Calculated properties

1. cubic BaZrO3, chromium substituting for zirconium, 25% Cr-doped: mTASK total magnetic moment per cell 2 Bohr magnetons, max. atomic spin moment m_s 2.496 Bohr magnetons
2. Cs2PaF7 (C2/c), (001) surface, 3.5 Å film: PET-MAD-S 1.6 (machine-learned potential) surface energy per unit area 0.22 J/m2
3. Fe2P-type Pt2Ge (P-62m, #189): PBEsol volume 15.2 Å^3/atom
4. Al5P2Sb3 (R3m, #160), neutral phosphorus-site vacancy (site 1 of 2), 70-atom cell, μ_i = μ_i(pure element): r²SCAN+D3(BJ)-ATM (remark: doubtful) defect formation energy 4.12 eV
5. ZnNi2Se4 (I41/amd), In substituting for Zn, 1 in 4: OFR2 (remark: doubtful: it includes the strain energy of another functional's geometry) substitutional energy 0.31 eV
6. RhNiAl2, (110) film, about 12 Å thick, with Ti for the outermost Al: r²SCAN E_vac − E_F 4.47 eV
7. (001)-oriented Au4Cu4Ge surface (I4/mmm, #139), film 7.5 angstroms in thickness: rev-vdW-DF2 (remark: doubtful: it includes the strain energy of another functional's geometry) surface energy per unit area 1.23 J/m2
8. (110)-oriented MgHg2SSe2 surface (Cmc21, #36), film 12.6 angstroms in thickness: HSE12 ionization potential 6.36 eV
9. BaPtBiO6 (P312, #149), neutral copper interstitial defect, 27-atom host supercell: WC D(E) averaged from about 0.4 eV below to about 0.4 eV above E_F 0.312 states/eV per atom
10. Ta3AlC2 MAX phase, platinum substituting for aluminum, 1 of 8 replaced: r²SCAN substitutional energy 0.45 eV
11. MgMoF6 (C2/m, #12): r²SCAN+D3(BJ)-ATM net spin moment 0.25 μB per atom
12. (110)-oriented ZrPbO4 surface (I41md, #109), film 9.8 angstroms in thickness: TASK ionization potential 7.88 eV
13. W2RhCo (I4/mmm), Ru substituting for Co, 1 in 8: HSE06 D(E) averaged from about 0.4 eV below to about 0.4 eV above E_F 0.405 states/eV per atom
14. ZrVTe4, neutral tellurium-site vacancy (next to 1 V and 2 Zr) in a sheet, 36-atom host supercell: r²SCAN+rVV10 D(E) averaged from about 0.4 eV below to about 0.4 eV above E_F 0.449 states/eV per atom, spin polarisation of the electronic states near the Fermi level 55.44 %, max. atomic spin moment m_s 2.045 Bohr magnetons
15. Ti6Ir7Al16 (Fm-3m, #225), palladium substituting for iridium (site 1 of 2), 1 of 7 replaced: r²SCAN a 12.09 Å, average of the 8 shortest interatomic distances from the doping site 2.546 Å, per-atom volume change ΔV/V_0 0.293 %
16. (100)-oriented AgHg2AlSe4 surface (I-42m, #121), film 6.0 angstroms in thickness: PBEsol+D3 (remark: doubtful: it includes the strain energy of another functional's geometry) surface energy per unit area 0.62 J/m2
17. (110)-oriented Y2V2O7 surface (C2/m, #12), film 16.0 angstroms in thickness: HISS net spin moment 0.18 μB per atom
18. MgGeN2 (I-42d), (110) surface, 5.0 Å film: rMS-RPBEl computed smallest direct gap 1.892 eV; vs experiment: MgGeN2 (Pna21): band gap 4.28 eV (film, optical transmittance)
19. Pt2Al3 (P-3m1, #164), zinc substituting for platinum, 1 of 18 replaced: OFR2 D(E) averaged from about 0.4 eV below to about 0.4 eV above E_F 0.176 states/eV per atom
20. (010)-oriented CaZnAs surface (C2/m, #12), film 10.5 angstroms in thickness: HSE06 surface energy per unit area 0.65 J/m2
21. (10-10)-oriented Ti2Rh3Cu surface (P-3m1, #164), film 3.7 angstroms in thickness: PET-OMat-S (machine-learned potential) surface energy per unit area 2.10 J/m2
22. Y2PdAs2 (P63mc, #186), platinum substituting for palladium, 1 of 8 replaced: HSE06 (remark: doubtful) D(E) averaged from about 0.4 eV below to about 0.4 eV above E_F 0.121 states/eV per atom
23. TaWMo2N4 (P-3m1, #164), bismuth substituting for molybdenum, 1 of 8 replaced: r²SCAN D(E) averaged from about 0.4 eV below to about 0.4 eV above E_F 0.378 states/eV per atom
24. Zr2TiPdTe8, neutral tellurium-site vacancy (site 6 of 8) in a sheet, 36-atom cell, μ_i = μ_i(pure element): LDA (remark: doubtful: it includes the strain energy of another functional's geometry) defect formation energy 2.09 eV
25. MoN (P3m1), Zr substituting for Mo, 1 in 18: r²SCAN substitutional energy -2.91 eV
26. V6RhCo (Pm-3, #200), iridium substituting for cobalt, 1 of 4 replaced: AM05 (remark: doubtful: it includes the strain energy of another functional's geometry) substitutional energy -1.14 eV
27. HfPtAl (P-62m), (10-10) surface, 18.4 Å film: vdW-DF2 E_vac − E_F 4.37 eV
28. (010)-oriented anticotunnite Li2S surface, film 7.5 angstroms in thickness: r²SCAN conduction band minimum below the vacuum level 1.39 eV
29. (110)-oriented Al2PAs surface (I-42d, #122), film 7.9 angstroms in thickness: HSE06 computed smallest direct gap 2.255 eV
30. AgCuHgSiSe4 (I-4), In substituting for Hg, 1 in 4: LDA (remark: doubtful: it includes the strain energy of another functional's geometry) substitutional energy -0.07 eV
31. CaCu2O4 (Pmna), S substituting for O (site 1 of 2), 6.25% S: HSE06 a 5.303 Å, cell length b 4.382 Å, c 7.897 Å, average of the 2 shortest interatomic distances from the doping site 2.095 Å, per-atom volume change ΔV/V_0 6.562 %
32. CsRbHOCl (Cm), (010) surface, 12.9 Å film: r²SCAN computed band gap E_g 2.82 eV